Computed values

mBEEF predicts that orthorhombic HfN₂Zr (space group Pmma, no. 51) has a density of states within about 0.2 eV of the Fermi level of 0.264 states/eV per atom. LDA+SOC gives hexagonal Ba₂CuGa₂Zn (space group P6̄m2, no. 187) (remark: doubtful: it includes the strain energy of another functional's geometry) a formation energy of -0.2 eV per atom. HSE06 hybrid DFT gives W3MoCo2 (space group Fmm2) a density of states within about 0.2 eV of the Fermi level of 0.642 states/eV per atom. r2SCAN meta-GGA gives Cd6Zn2SSe7 (space group P3m1) (+3% biaxial strain in the (0001) plane) a volume of 28 Å³ per atom. HSE06 hybrid DFT predicts that orthorhombic AsCu₅ (space group Cmmm, no. 65) has a density of states within about 0.2 eV of the Fermi level of 0.239 states/eV per atom. SevenNet-l3i5+D3(BJ) (machine-learned potential) gives rhombohedral Bi₂MgTe₄ (space group R3̄m, no. 166) a volume of 31 Å³ per atom. In the lab, InS (Pnnm) shows a volume of 23.29 Å³/atom (diffraction). PET-OMAD-S (machine-learned potential) predicts that orthorhombic indium monosulfide has a volume of 23 Å³ per atom. r²SCAN+rVV10 predicts that trigonal SSe₃SnZr (space group P3m1, no. 156) (P = 1.5 GPa) has a lowest optical phonon at the zone centre (negative if imaginary) of 29.07 cm⁻¹. PET-OMat-S (machine-learned potential) gives tetragonal AlAu₂Cu₂InTi₂ (space group P4̄m2, no. 115) a shear modulus (Hill average) of 32.06 GPa, a Young's modulus (Hill average) of 88.60 GPa, an elastic constant C11 of 195.8 GPa, an elastic constant C12 of 60.68 GPa, an elastic constant C13 of 118.1 GPa and an elastic constant C33 of 140.9 GPa. HSE06+D3 predicts that monoclinic Br₂ClY (space group C2/m, no. 12) (+2.25% (001) biaxial strain) has a longest distance from Y to its first shell of neighbours of 2.809 Å and a strain normal to the (001) plane of -0.830 %. vdW-DF2 predicts that orthorhombic S₅Sn₄Sr (space group Immm, no. 71) (remark: doubtful) has an electron effective mass of 0.43 electron masses. WC predicts that orthorhombic AlGaIn₂N₄ (space group Cmmm, no. 65) (remark: doubtful: it includes the strain energy of another functional's geometry) has a formation energy of -0.3 eV per atom. r2SCAN meta-GGA gives rhombohedral In₂N₅Sc₂Y (space group R3̄m, no. 166) (-2.25% (0001) biaxial strain) a lowest optical phonon at the zone centre (negative if imaginary) of 85.70 cm⁻¹, a mean lattice thermal conductivity at 300 K of 13.61 W/(m K), a lattice thermal conductivity across the c axis at 300 K of 16.17 W/(m K), a lattice thermal conductivity along the c axis at 300 K of 8.480 W/(m K) and a mean lattice thermal conductivity at 300 K with a single isotope of each element of 13.62 W/(m K). vdW-DF-cx predicts that yavapaiite-type BaGeP2O8 (space group C2/m) has a computed smallest direct gap of 3.975 eV. HISS+SOC predicts that rhombohedral Cd₂HgMg₂Te₅ (space group R3m, no. 160) has a computed smallest direct gap of 1.253 eV. r²SCAN+D3(BJ) predicts that monoclinic Pt₂S₃Se₃Ti (space group Cm, no. 8) (-0.75% (001) biaxial strain) has a volume of 20 Å³ per atom. HSE06 hybrid DFT predicts that zinc-blende SiGe (space group F-43m) (+0.5% biaxial strain in the (111) plane) has a computed smallest direct gap of 2.472 eV. HISS gives tetragonal AuLaO (space group P4/nmm, no. 129) a computed smallest direct gap of 0.696 eV, a hole mass (harmonic mean over directions) of 0.564 m_e, a shear modulus (Hill average) of 23.65 GPa, a Young's modulus (Hill average) of 64.37 GPa, an elastic constant C11 of 129.2 GPa and an elastic constant C12 of 49.70 GPa. HSE06 hybrid DFT predicts that tetragonal AuIn₄Sb₅ (space group I4̄, no. 82) has a computed band gap of 0.0 eV. DFT (PBEsol) gives trigonal Ti₂C (dititanium carbide) (space group P3̄1m, no. 162) (with the lattice vectors of W₂C) a density of states within about 0.2 eV of the Fermi level of 1.050 states/eV per atom. N12 gives rhombohedral Ir₃PbSn₂ (space group R32, no. 155) a formation energy of -0.1 eV per atom. DFT (PBEsol) gives monoclinic CdO₂S₂Zn₃ (space group C2, no. 5) an electron effective mass of 0.12 electron masses. ωB97X predicts that tetragonal K₂O (potassium oxide) (space group P4₂/mnm, no. 136) has a computed band gap of 6.2 eV. MACE-MPA-0 (machine-learned potential) predicts that monoclinic CdHg₂S₃TeZn (space group Cm, no. 8) has a bulk modulus of 44 GPa. AM05 predicts that HfAl2Mn3 (space group P4/mmm) (+3.6% shear strain between [100] and [001]) has a density of states within about 0.2 eV of the Fermi level of 1.064 states/eV per atom, a spin polarisation near the Fermi level of -38.11 % and a largest spin moment on one atom of 2.768 μB. rev-vdW-DF2 gives tetragonal Ge₂LaPtSn (space group I4mm, no. 107) a lowest optical phonon at the zone centre (negative if imaginary) of 48.13 cm⁻¹. HSE06 hybrid DFT gives trigonal Al₂GaIn₃N₆ (space group P3m1, no. 156) a volume of 13 Å³ per atom. r²SCAN+rVV10 predicts that tetragonal Ca₂IrLa₂ (space group P4/mmm, no. 123) has a formation energy of -0.4 eV per atom. r2SCAN meta-GGA predicts that NaCd2AlS4 (space group I-42m) has a formation energy of -1.1 eV per atom. HSE06 hybrid DFT gives SrGaInS4 (space group P4/nbm) an elastic constant C13 of 14.04 GPa, an elastic constant C33 of 115.6 GPa, an elastic constant C44 of 15.67 GPa, a Poisson's ratio (Hill average) of 0.257, a longitudinal speed of sound in a polycrystal of 3.952 km/s and a transverse speed of sound in a polycrystal of 2.261 km/s. N12 predicts that trigonal C₂N₄V₃Zr₃ (space group P3m1, no. 156) has a density of states within about 0.4 eV of the Fermi level of 0.538 states/eV per atom. PET-MAD-S 1.6 (machine-learned potential) predicts that monoclinic P₂SrTl₂ (space group C2/m, no. 12) has a highest zone-centre vibration of the computed cell of 266.5 cm⁻¹.